Q: What does PBEsol give for the (11-23) surface of Y2Ni3Ir (space group R-3m) (no spin)?
A: The vacuum work function is 3.67 eV.

Task: estimate the r2SCAN result for Al2Ga2SmCa (space group Imm2) (remark: 4f moments left out).
Answer: magnetic moment 0.00 μB/atom

Task: estimate the r2SCAN result for VNa2O3 (space group C2/c) (temperature: 300) (remark: without scattering by spins).
Answer: LTC in the direction of easiest heat flow at 300 K from the phonon Boltzmann equation at the r2SCAN level 4.41 W m⁻¹ K⁻¹, r2SCAN-BTE orientationally averaged lattice thermal conductivity at 300 K in the isotopically pure limit 3.87 W m⁻¹ K⁻¹, lattice contribution to the thermal conductivity along a at 300 K (Boltzmann transport, r2SCAN functional) 4.36 W m⁻¹ K⁻¹, lattice contribution to the thermal conductivity along b at 300 K (Boltzmann transport, r2SCAN meta-GGA) 3.85 W m⁻¹ K⁻¹ and c-axis lattice thermal conductivity at 300 K from the Boltzmann transport equation with r2SCAN 3.34 W m⁻¹ K⁻¹

Q: What does r2SCAN give for ScNbGe (space group P4/nmm)?
A: The enthalpy of formation is -0.72 eV per atom.

Task: estimate the r2SCAN result for ZrLa2O5 (space group Pnma) (temperature: 300).
Answer: c-axis lattice thermal conductivity at 300 K from the Boltzmann transport equation with r2SCAN 3.60 W m⁻¹ K⁻¹

Q: What does r2SCANh give for Ta2AlO6 (space group P21/c)?
A: The volume per atom is 10.7 Å³ per atom.

Q: What does r2SCAN+rVV10 give for chalcopyrite CdGeAs2 (temperature: 300)?
A: The c-axis lattice thermal conductivity at 300 K from the Boltzmann transport equation with r2SCAN is 7.03 W m⁻¹ K⁻¹.
As measured, it has a thermal conductivity of 4.8 W/(m K) (chalcopyrite, 300 K).

Task: estimate the r2SCAN result for the AlCuGeTe4(100) surface (space group I-4).
Answer: VBM depth below vacuum 4.74 eV

Task: estimate the r2SCAN result for the (112) surface of Pr3In2Sn3 (space group Cmcm).
Answer: E_surf 0.93 J m⁻²

Task: estimate the r2SCAN+rVV10 result for double perovskite BiNaCs2Cl6.
Answer: enthalpy of formation -1.94 eV per atom

Task: estimate the r2SCANh result for ZnInGaTe4 (space group I-4).
Answer: enthalpy of formation -0.53 eV per atom

Q: What does HSE06 give for FeMnY2O6 (space group P21/c)?
A: The computed VBM–CBM gap is 1.70 eV.

Task: estimate the Boltzmann equation in r2SCAN+rVV10, with S's mass set to 127.6 result for Zr3Te4S2 (space group C2/m) (temperature: 300, mass of: S, mass: 127.6) (remark: without scattering by electrons; metallic, and in good metals electrons carry most of the heat; the lattice part leaves out scattering by electrons, so may be too high).
Answer: average lattice thermal conductivity at 300 K (BTE, r2SCAN) with the atomic mass of one element changed 4.44 W m⁻¹ K⁻¹, largest principal value of the r2SCAN BTE lattice thermal conductivity tensor at 300 K with the mass of one element artificially altered 7.75 W m⁻¹ K⁻¹, lowest directional κL at 300 K (r2SCAN, phonon BTE, mass of one element altered) 0.93 W m⁻¹ K⁻¹, ratio of κph along the most conductive direction to that along the least conductive at 300 K with one element assigned a different mass (Boltzmann transport, r²SCAN meta-GGA) 8.32, κ_lat (avg., isotopically pure, 300 K, r2SCAN-BTE, mass of one element modified) 4.49 W m⁻¹ K⁻¹ and κL along a at 300 K (BTE, r2SCAN, one element's mass modified) 4.65 W m⁻¹ K⁻¹

Task: estimate the r2SCAN+rVV10 result for HgCdPCl (space group Pmma).
Answer: lattice contribution to the thermal conductivity along a at 300 K (Boltzmann transport, r2SCAN functional) 2.03 W m⁻¹ K⁻¹, lattice contribution to the thermal conductivity along b at 300 K (Boltzmann transport, r2SCAN meta-GGA) 2.18 W m⁻¹ K⁻¹, c-axis lattice thermal conductivity at 300 K from the Boltzmann transport equation with r2SCAN 0.74 W m⁻¹ K⁻¹, phonon MFP at 50% of cumulative κL at 300 K from the Boltzmann transport equation with r2SCAN 16.9 nm, r2SCAN-BTE orientationally averaged lattice thermal conductivity at 300 K in the isotopically pure limit 1.67 W m⁻¹ K⁻¹ and τ_4ph⁻¹/τ_tot⁻¹ for heat-carrying modes (r2SCAN-BTE, T = 300 K) 20.4 %

Task: estimate the r2SCAN result for Y5SbSe4 (space group Immm).
Answer: enthalpy of formation -1.88 eV per atom

Task: estimate the r2SCAN+rVV10 result for Hg4Te3S (space group Pmn21).
Answer: computed VBM–CBM gap 0.00 eV

Task: estimate the Boltzmann equation in r2SCAN result for hexagonal InGdO3 (temperature: 400).
Answer: average phonon linewidth-to-frequency ratio at 400 K from the Boltzmann transport equation with r2SCAN 2.70 % and Wigner coherence term as a fraction of the total lattice thermal conductivity at 400 K (r2SCAN, Boltzmann transport) 6.60 %

Task: estimate the r2SCAN result for Mn4Dy3CaSi4 (space group P4mm).
Answer: crystallographic density Dx 6.12 g/cc, energy relative to competing phases 18 meV per atom and DOS at the Fermi level 0.58 per eV per atom

Q: What does r2SCAN give for HfCa2O4 (space group P42/ncm)?
A: The crystallographic density Dx is 5.51 g/cc, the energy relative to competing phases is 69 meV per atom and the cohesive energy (E_coh) is 6.59 eV per atom.

Q: What does r2SCAN give for Al4Fe5Si (space group C2/m)?
A: The computed VBM–CBM gap is 0.00 eV.

Task: estimate the Boltzmann equation in r2SCAN+U result for MnSeO3 (space group Pnma).
Answer: proportion of κ_lat due to intermode phonon tunnelling at 300 K (Boltzmann transport, r²SCAN+U) 12.09 % and r2SCAN+U average phonon linewidth-to-frequency ratio at 300 K 3.2 %

Q: What does HSE06+D3 give for TlLiTe (space group P4/nmm)?
A: The enthalpy of formation is -0.72 eV per atom.

Task: estimate the r2SCAN+U result for MgCd2P2O8 (space group P-1).
Answer: magnetic moment 0.00 μB/atom

Q: What does r2SCAN give for the AlZn2AgTe4(101) surface (space group I-42m)?
A: The E_surf is 0.37 J m⁻².

Q: What does r2SCAN give for Heusler MnNi2Ge?
A: The magnetic moment is 1.08 μB/atom.

Q: What does r2SCAN give for PtPb2O6 (space group Pnnm)?
A: The enthalpy of formation is -0.87 eV per atom.

Task: estimate the Meep, on r2SCAN result for Cd4MgSc3 (space group P4/mmm).
Answer: dense-line contrast of the mask 92.9 % and best focus (BF) difference between two pitches on the photomask 16.2 nm

Q: What does r2SCAN give for TaTiC2 (space group I41/amd)?
A: The enthalpy of formation is -0.91 eV per atom.

Task: estimate the PBEsol result for Sc5SiSe4 (space group I4/m).
Answer: volume per atom 19.7 Å³ per atom

Task: estimate the evGW0 from r2SCAN result for Zn3MgO4 (space group Pmn21).
Answer: lowest direct quasiparticle bandgap at the evGW₀ level 4.22 eV
Experimentally, Zn3MgO4 (alloy, P63mc) has a band gap of 3.83 eV (film, optical absorption).

Q: What does HSE06 give for HgCu2GeSe3S (space group Cm)?
A: The magnetic moment is 0.00 μB/atom.

Q: What does r2SCAN give for TaZr5C6 (space group C2/m)?
A: The crystallographic density Dx is 7.74 g/cc, the energy relative to competing phases is -6 meV per atom, the cohesive energy (E_coh) is 7.82 eV per atom and the DOS at the Fermi level is 0.17 per eV per atom.